Ba4YBi2NbO12 in P2/m; r2SCAN; ΔE_f -2.68 eV per atom
cubic potassium antimonide; r2SCANh; ΔE_f -0.55 eV per atom; vs measured: K3Sb (P63/mmc): formation enthalpy -180 kJ/mol (298 K, thermochemical tables)